{"formula": "BaAl5O9 (barium aluminum oxide)", "sg": "P6_3/mmc, No. 194", "case": "substitutional carbon on the oxygen site (site 1 of 3), substitution level 1/18", "xc": "DFT-PBE", "cell parameter a [Å]": 5.737, "unit-cell edge length c [Å]": 13.58, "mean dopant-site bond length (CN = 2) [Å]": 1.972, "atomic volume change ΔΩ/Ω_0 [%]": 1.737}
{"formula": "V-Co compound V3Co", "sg": "Pm-3n, No. 223", "case": "substitutional nickel on the cobalt site, substitution level 1/8", "xc": "DFT-PBE", "cell parameter a [Å]": 4.651, "mean dopant-site bond length (CN = 12) [Å]": 2.613, "atomic volume change ΔΩ/Ω_0 [%]": 0.170}
{"formula": "WC-type molybdenum monocarbide", "case": "substitutional iron on the molybdenum site, 25% Fe-doped", "xc": "DFT-PBEsol", "cell parameter a [Å]": 2.838, "unit-cell edge length c [Å]": 2.748, "mean dopant-site bond length (CN = 6) [Å]": 2.128, "atomic volume change ΔΩ/Ω_0 [%]": -5.628}
{"formula": "Ti4AlSi3", "sg": "I4/mmm", "case": "Ta substituting for Ti, 6.25% Ta", "xc": "DFT-PBEsol", "cell parameter a [Å]": 5.463, "unit-cell edge length c [Å]": 7.745, "mean dopant-site bond length (CN = 12) [Å]": 2.747, "atomic volume change ΔΩ/Ω_0 [%]": 0.425}
{"formula": "ordered Sc0.5Al0.5N", "sg": "P3m1, No. 156", "xc": "DFT (LDA)", "cell parameter a [Å]": 3.305, "unit-cell edge length c [Å]": 5.034}
{"formula": "NbWC (niobium tungsten carbide)", "sg": "P3m1, No. 156", "case": "substitutional molybdenum on the tungsten site, substitution level 1/9", "xc": "DFT-PBEsol", "cell parameter a [Å]": 3.080, "unit-cell edge length c [Å]": 4.755, "mean dopant-site bond length (CN = 3) [Å]": 2.115, "atomic volume change ΔΩ/Ω_0 [%]": 0.001}
{"formula": "Be4HfTi3Si4", "sg": "P2/m", "case": "Y substituting for Ti (site 3 of 3), 1 in 6", "xc": "DFT-PBEsol", "cell parameter a [Å]": 6.389, "cell length b [Å]": 3.695, "unit-cell edge length c [Å]": 6.781, "mean dopant-site bond length (CN = 12) [Å]": 2.762, "atomic volume change ΔΩ/Ω_0 [%]": 4.379}
{"formula": "beta-GaAlO3", "case": "substitutional magnesium on the gallium site, 16.7% Mg-doped", "xc": "DFT-PBE", "cell parameter a [Å]": 12.24, "cell length b [Å]": 2.996, "unit-cell edge length c [Å]": 5.793, "mean dopant-site bond length (CN = 4) [Å]": 1.940, "atomic volume change ΔΩ/Ω_0 [%]": 0.886}
{"formula": "ordered Cd0.5Hg0.5S0.5Se0.5", "sg": "R3m, No. 160", "xc": "DFT-PBE", "cell parameter a [Å]": 4.318, "unit-cell edge length c [Å]": 21.11, "mass density [g cm⁻³]": 6.197, "average nearest-neighbor distance ⟨d_NN⟩ [Å]": 2.607, "shortest nearest-neighbor distance [Å]": 2.570}
{"formula": "ordered Zr0.5Ti0.5H2", "sg": "C2/m, No. 12", "case": "substitutional hafnium on the zirconium site, substitution level 1/4", "xc": "DFT-PBEsol", "cell parameter a [Å]": 5.417, "cell length b [Å]": 3.348, "unit-cell edge length c [Å]": 5.405, "mean dopant-site bond length (CN = 8) [Å]": 2.004, "atomic volume change ΔΩ/Ω_0 [%]": -0.762}
{"formula": "ordered Ga0.5Al0.5As", "sg": "P3m1, No. 156", "xc": "DFT (r2SCAN)", "cell parameter a [Å]": 4.000, "unit-cell edge length c [Å]": 19.77}
{"formula": "ordered In0.4Ga0.2Al0.4Sb", "sg": "Cm, No. 8", "xc": "DFT-PBE", "cell parameter a [Å]": 7.823, "cell length b [Å]": 4.521, "unit-cell edge length c [Å]": 18.66}
{"formula": "n = 2 Ruddlesden–Popper Sr3Ti2O7", "case": "substitutional yttrium on the strontium site (12-fold site), substitution level 1/6", "xc": "DFT-PBE", "cell parameter a [Å]": 3.926, "unit-cell edge length c [Å]": 20.43, "mean dopant-site bond length (CN = 12) [Å]": 2.730, "atomic volume change ΔΩ/Ω_0 [%]": -0.647}
{"formula": "HfSiC2", "sg": "P3m1, No. 156", "case": "substitutional phosphorus on the carbon site (next to 1 Hf and 3 Si), 16.7% P-doped", "xc": "DFT (r2SCAN)", "cell parameter a [Å]": 3.417, "unit-cell edge length c [Å]": 5.599, "mean dopant-site bond length (CN = 4) [Å]": 2.477, "atomic volume change ΔΩ/Ω_0 [%]": 8.119}
{"formula": "NbTi3Si2Ge2", "sg": "Pmmm", "xc": "DFT (r2SCAN)", "cell parameter a [Å]": 3.633, "cell length b [Å]": 4.583, "unit-cell edge length c [Å]": 7.481}
{"formula": "Pd-Au compound PdAu", "sg": "Pm-3m, No. 221", "xc": "DFT-PBE", "cell parameter a [Å]": 3.218, "mass density [g cm⁻³]": 15.11, "average nearest-neighbor distance ⟨d_NN⟩ [Å]": 2.787, "shortest nearest-neighbor distance [Å]": 2.787}
{"formula": "natisite-type lithium titanosilicate", "xc": "DFT-PBEsol", "cell parameter a [Å]": 6.434, "unit-cell edge length c [Å]": 4.388, "experiment": "a = 6.438, c = 4.4 Å (X-ray powder diffraction)"}
{"formula": "CdHg3SeTe3", "sg": "Pmm2", "xc": "DFT-PBEsol", "cell parameter a [Å]": 4.544, "cell length b [Å]": 4.547, "unit-cell edge length c [Å]": 12.76}
{"formula": "Ag3Cd", "sg": "P63/mmc", "xc": "DFT-PBEsol", "cell parameter a [Å]": 5.801, "unit-cell edge length c [Å]": 4.753, "mass density [g cm⁻³]": 10.45, "average nearest-neighbor distance ⟨d_NN⟩ [Å]": 2.883, "shortest nearest-neighbor distance [Å]": 2.876}
{"formula": "Si2GeSn", "sg": "P3m1", "xc": "DFT-PBEsol", "cell parameter a [Å]": 4.044, "unit-cell edge length c [Å]": 6.745}
{"formula": "lead monotelluride", "case": "thin film exposing the (001) face, thickness t ≈ 10 Å", "xc": "DFT-PBEsol", "cell parameter a [Å]": 4.546, "average nearest-neighbor distance ⟨d_NN⟩ [Å]": 3.132, "separation of the outermost nuclei along the surface normal [Å]": 6.371}
{"formula": "wurtzite ZnSe", "sg": "P63mc", "case": "As substituting for Se, under +2% of biaxial strain in the (0001) plane, 1 in 18", "xc": "DFT-PBEsol", "cell parameter a [Å]": 4.059, "unit-cell edge length c [Å]": 6.462, "mean dopant-site bond length (CN = 4) [Å]": 2.402, "atomic volume change ΔΩ/Ω_0 [%]": 0.040}
{"formula": "TiSi2TaC4", "sg": "P3m1", "case": "Al substituting for Si (site 1 of 2), 12.5% Al", "xc": "DFT-PBE", "cell parameter a [Å]": 3.253, "unit-cell edge length c [Å]": 10.73, "mean dopant-site bond length (CN = 4) [Å]": 2.030, "atomic volume change ΔΩ/Ω_0 [%]": 0.943}
{"formula": "ordered Sn0.2Si0.3Ge0.5", "sg": "Cm, No. 8", "case": "substitutional indium on the silicon site (site 2 of 3), substitution level 1/9", "xc": "DFT-PBE", "cell parameter a [Å]": 7.212, "cell length b [Å]": 4.170, "unit-cell edge length c [Å]": 17.11, "mean dopant-site bond length (CN = 4) [Å]": 2.641, "atomic volume change ΔΩ/Ω_0 [%]": 1.592}
{"formula": "ordered Mg0.5Zn0.5Br2", "sg": "P2/m, No. 10", "xc": "PBE+D3(BJ)", "cell parameter a [Å]": 6.243, "cell length b [Å]": 3.776, "unit-cell edge length c [Å]": 6.545, "mass density [g cm⁻³]": 4.405, "average nearest-neighbor distance ⟨d_NN⟩ [Å]": 2.638, "β (conventional cell) [°]": 90.09}
{"formula": "rock-salt lead monoselenide", "sg": "Fm-3m, No. 225", "case": "substitutional arsenic on the selenium site, substitution level 1/16", "xc": "DFT (r2SCAN)", "cell parameter a [Å]": 6.156, "mean dopant-site bond length (CN = 6) [Å]": 2.992, "atomic volume change ΔΩ/Ω_0 [%]": -1.250}
{"formula": "Zn2PI", "sg": "R3m, No. 160", "xc": "DFT-PBEsol", "cell parameter a [Å]": 4.029, "unit-cell edge length c [Å]": 21.40}
{"formula": "BaSrTi2O6", "sg": "Pm", "xc": "DFT-PBEsol", "cell parameter a [Å]": 3.928, "cell length b [Å]": 7.851, "unit-cell edge length c [Å]": 3.978}
{"formula": "CsNbWO6 (cesium niobium tungsten oxide)", "sg": "Imma, No. 74", "xc": "DFT-PBEsol", "cell parameter a [Å]": 7.305, "cell length b [Å]": 7.375, "unit-cell edge length c [Å]": 10.41}
{"formula": "MnB2MoO6", "sg": "R-3", "case": "Cr substituting for Mo, 1 in 4", "xc": "DFT-PBEsol", "cell parameter a [Å]": 4.697, "unit-cell edge length c [Å]": 14.84, "mean dopant-site bond length (CN = 6) [Å]": 1.990, "atomic volume change ΔΩ/Ω_0 [%]": -1.838}
{"formula": "YSc3InN5", "sg": "I4mm", "xc": "DFT-PBEsol", "cell parameter a [Å]": 3.257, "unit-cell edge length c [Å]": 22.91, "mass density [g cm⁻³]": 5.586, "average nearest-neighbor distance ⟨d_NN⟩ [Å]": 2.232, "shortest nearest-neighbor distance [Å]": 2.156}
{"formula": "PbF2", "sg": "Fm-3m", "case": "Na substituting for Pb, 1 in 8", "xc": "DFT-PBE", "cell parameter a [Å]": 5.924, "mean dopant-site bond length (CN = 8) [Å]": 2.636, "atomic volume change ΔΩ/Ω_0 [%]": -3.416}